[PET-OMat-S (machine-learned potential)] TiNbNi4Al2 (P4/mmm, #123): shear modulus (Hill average) = 53.03 GPa, Young's modulus (Hill average) = 144.3 GPa, elastic constant C11 = 261.1 GPa, elastic constant C12 = 97.30 GPa, elastic constant C13 = 155.2 GPa, elastic constant C33 = 211.3 GPa
[PET-OMat-S+D3(BJ) (machine-learned potential)] In2Ga4AlP7 (Imm2): shear modulus (Hill average) = 42.19 GPa, Young's modulus (Hill average) = 107.0 GPa, Poisson's ratio (Hill average) = 0.269, Vickers hardness (empirical estimate) = 6.370 GPa, longitudinal speed of sound in a polycrystal = 5.684 km/s, transverse speed of sound in a polycrystal = 3.197 km/s
[DFT (PBE)] h-WO3 (P6/mmm, #191): shear modulus (Hill average) = 112.5 GPa, Young's modulus (Hill average) = 278.5 GPa, elastic constant C11 = 372.0 GPa, elastic constant C12 = 86.88 GPa, elastic constant C13 = 31.17 GPa
[PET-OMat-S (machine-learned potential)] Ga5InAs6 (P3m1, #156): shear modulus (Hill average) = 34.09 GPa, Young's modulus (Hill average) = 85.06 GPa, elastic constant C11 = 105.8 GPa, elastic constant C12 = 33.11 GPa, elastic constant C13 = 27.43 GPa, elastic constant C33 = 117.8 GPa
[PET-OMat-S (machine-learned potential)] PbSi4 (R3m): shear modulus (Hill average) = 34.38 GPa, Young's modulus (Hill average) = 87.13 GPa, Poisson's ratio (Hill average) = 0.267, longitudinal speed of sound in a polycrystal = 4.951 km/s, transverse speed of sound in a polycrystal = 2.790 km/s, elastic Debye temperature = 320.2 K
[PET-OMAD-S (machine-learned potential)] TiW6 (Fmmm, #69): shear modulus (Hill average) = 96.61 GPa, Young's modulus (Hill average) = 257.6 GPa, Poisson's ratio (Hill average) = 0.333, longitudinal speed of sound in a polycrystal = 4.711 km/s, transverse speed of sound in a polycrystal = 2.357 km/s, elastic Debye temperature = 314.4 K
[DFT-LDA] B3 ZnO: shear modulus (Hill average) = 42.90 GPa, Young's modulus (Hill average) = 118.3 GPa, elastic constant C11 = 190.1 GPa, elastic constant C12 = 148.4 GPa, elastic constant C44 = 69.27 GPa; vs experiment: ZnO (P63mc): Young's modulus = 127 GPa; ZnO (wurtzite, P63mc): shear modulus = 44 GPa (ceramic)
[MACE-MPA-0 (machine-learned potential)] SnMg3Hf4O12 (Im-3, #204): shear modulus (Hill average) = 94.64 GPa, Young's modulus (Hill average) = 242.7 GPa, elastic constant C11 = 348.0 GPa, elastic constant C12 = 104.7 GPa, elastic constant C44 = 79.93 GPa, Poisson's ratio (Hill average) = 0.282
[SevenNet-l3i5+D3(BJ) (machine-learned potential)] TiC3O8 (C2, #5): shear modulus (Hill average) = 49.81 GPa, Young's modulus (Hill average) = 120.2 GPa
[MACE-MPA-0 (machine-learned potential)] CsRbCl2 (P-3m1): shear modulus (Hill average) = 3.01 GPa, Young's modulus (Hill average) = 8.34 GPa, elastic constant C11 = 13.91 GPa, elastic constant C12 = 11.58 GPa, elastic constant C13 = 7.39 GPa, elastic constant C33 = 30.39 GPa
[MACE-MPA-0 (machine-learned potential)] Zn2SeTe (P3m1, #156): shear modulus (Hill average) = 21.70 GPa, Young's modulus (Hill average) = 56.69 GPa, elastic constant C11 = 79.70 GPa, elastic constant C12 = 38.82 GPa, elastic constant C13 = 26.38 GPa, elastic constant C33 = 95.41 GPa
[MACE-MPA-0 (machine-learned potential)] rocksalt LaBi, keeping the LaSb lattice: shear modulus (Hill average) = 30.57 GPa, Young's modulus (Hill average) = 77.20 GPa, elastic constant C11 = 135.3 GPa, elastic constant C12 = 13.65 GPa, elastic constant C44 = 18.54 GPa, Poisson's ratio (Hill average) = 0.263
[GFN1-xTB (tight binding)] Sn5Ge3Si2 (Cm): shear modulus (Hill average) = 23.92 GPa, Young's modulus (Hill average) = 64.18 GPa
[PET-OMAD-S (machine-learned potential)] Li2AgIn (Fm-3m, #225): shear modulus (Hill average) = 18.25 GPa, Young's modulus (Hill average) = 47.79 GPa, elastic constant C11 = 47.74 GPa, elastic constant C12 = 38.69 GPa, elastic constant C44 = 41.63 GPa, Poisson's ratio (Hill average) = 0.309
[PET-OMat-S (machine-learned potential)] AgFeNiAl (F-43m, #216): shear modulus (Hill average) = 24.28 GPa, Young's modulus (Hill average) = 68.66 GPa, elastic constant C11 = 140.1 GPa, elastic constant C12 = 129.1 GPa, elastic constant C44 = 57.22 GPa, Poisson's ratio (Hill average) = 0.414
[PET-OMat-S (machine-learned potential)] Si7Ge (P-43m, #215): shear modulus (Hill average) = 58.84 GPa, Young's modulus (Hill average) = 143.1 GPa, elastic constant C11 = 143.1 GPa, elastic constant C12 = 54.13 GPa, elastic constant C44 = 70.94 GPa, Poisson's ratio (Hill average) = 0.215
[PET-OMat-S (machine-learned potential)] cubic perovskite SrCrO3 (Pm-3m): shear modulus (Hill average) = 70.02 GPa, Young's modulus (Hill average) = 182.3 GPa, Poisson's ratio (Hill average) = 0.301, longitudinal speed of sound in a polycrystal = 6.775 km/s, transverse speed of sound in a polycrystal = 3.612 km/s, elastic Debye temperature = 530.6 K
[PBE+rVV10L] zinc-blende GaAs (F-43m): shear modulus (Hill average) = 40.46 GPa, Young's modulus (Hill average) = 100.2 GPa, elastic constant C11 = 101.6 GPa, elastic constant C12 = 44.95 GPa, elastic constant C44 = 51.35 GPa; vs experiment: shear modulus = 47 GPa (polycrystal, 298 K), Young's modulus = 120 GPa (zincblende), C11 = 119 GPa (cubic, 298 K), C12 = 53.72 GPa (single crystal, 300 K), C44 = 59.4 GPa (zinc blende, 300 K)
[PET-OMat-S (machine-learned potential)] Ru2Ni2SiGe (P3m1, #156): shear modulus (Hill average) = 57.74 GPa, Young's modulus (Hill average) = 159.0 GPa, elastic constant C11 = 337.1 GPa, elastic constant C12 = 191.8 GPa, elastic constant C13 = 142.1 GPa, elastic constant C33 = 318.8 GPa
[optB88-vdW] Sb2S3 (R-3m): shear modulus (Hill average) = 26.21 GPa, Young's modulus (Hill average) = 64.97 GPa, elastic constant C11 = 98.38 GPa, elastic constant C12 = 27.50 GPa, elastic constant C13 = 24.71 GPa
[SevenNet-l3i5 (machine-learned potential)] AuCu3Sn4 (P2/m, #10): shear modulus (Hill average) = 18.37 GPa, Young's modulus (Hill average) = 50.89 GPa
[PET-MAD-S 1.6 (machine-learned potential)] Rb2Pd3Te4 (Fddd, #70): shear modulus (Hill average) = 7.50 GPa, Young's modulus (Hill average) = 19.41 GPa, Poisson's ratio (Hill average) = 0.294, longitudinal speed of sound in a polycrystal = 2.115 km/s, transverse speed of sound in a polycrystal = 1.143 km/s, elastic Debye temperature = 119.4 K
[GFN1-xTB (tight binding)] zincblende SiGe: shear modulus (Hill average) = 38.94 GPa, Young's modulus (Hill average) = 99.84 GPa, elastic constant C11 = 114.2 GPa, elastic constant C12 = 57.39 GPa, elastic constant C44 = 48.12 GPa
[SevenNet-0+D3(BJ) (machine-learned potential)] BiSb3SeTe5 (Cm): shear modulus (Hill average) = 12.45 GPa, Young's modulus (Hill average) = 34.04 GPa, Poisson's ratio (Hill average) = 0.367
[SevenNet-l3i5 (machine-learned potential)] GeHf2N4 (P2_1/m, #11): shear modulus (Hill average) = 40.44 GPa, Young's modulus (Hill average) = 109.5 GPa, Poisson's ratio (Hill average) = 0.354, longitudinal speed of sound in a polycrystal = 4.811 km/s, transverse speed of sound in a polycrystal = 2.288 km/s, elastic Debye temperature = 311.3 K
[DFT (PBE)] InBP2 (P-4m2, #115): shear modulus (Hill average) = 54.83 GPa, Young's modulus (Hill average) = 137.2 GPa, elastic constant C11 = 167.0 GPa, elastic constant C12 = 32.10 GPa, elastic constant C13 = 61.25 GPa
[PET-OMat-S+D3(BJ) (machine-learned potential)] TiSnS2Se2 (P3m1): shear modulus (Hill average) = 16.70 GPa, Young's modulus (Hill average) = 43.50 GPa, elastic constant C11 = 111.1 GPa, elastic constant C12 = 34.53 GPa, elastic constant C13 = 13.54 GPa, elastic constant C33 = 38.00 GPa
[EAM (force field)] PtAu (R-3m, #166): shear modulus (Hill average) = 45.51 GPa, Young's modulus (Hill average) = 125.7 GPa, elastic constant C11 = 239.7 GPa, elastic constant C12 = 130.4 GPa, elastic constant C13 = 138.3 GPa, elastic constant C33 = 295.5 GPa
[PET-OMat-S (machine-learned potential)] Sc2InGaAl2N6 (P1, #1): shear modulus (Hill average) = 101.3 GPa, Young's modulus (Hill average) = 257.0 GPa, highest zone-centre vibration of the computed cell = 672.7 cm⁻¹, energy relative to the C2 order with 71% unlike pairs = -3.159 meV/atom
[PET-OMAD-S (machine-learned potential)] Hg2ZnS2Se (P3m1, #156), keeping the Cd2ZnS2Se lattice: shear modulus (Hill average) = 17.64 GPa, Young's modulus (Hill average) = 48.33 GPa, elastic constant C11 = 84.54 GPa, elastic constant C12 = 45.80 GPa, elastic constant C13 = 47.86 GPa, elastic constant C33 = 112.3 GPa
[EAM (force field)] FeNi2 (I4/mmm, #139): shear modulus (Hill average) = 64.88 GPa, Young's modulus (Hill average) = 170.6 GPa, elastic constant C11 = 273.9 GPa, elastic constant C12 = 51.71 GPa, elastic constant C13 = 136.8 GPa, elastic constant C33 = 181.3 GPa
[PET-OMat-S (machine-learned potential)] Mo4InSe8 (F-43m, #216): shear modulus (Hill average) = 32.40 GPa, Young's modulus (Hill average) = 84.00 GPa, elastic constant C11 = 106.3 GPa, elastic constant C12 = 49.96 GPa, elastic constant C44 = 35.56 GPa, Poisson's ratio (Hill average) = 0.296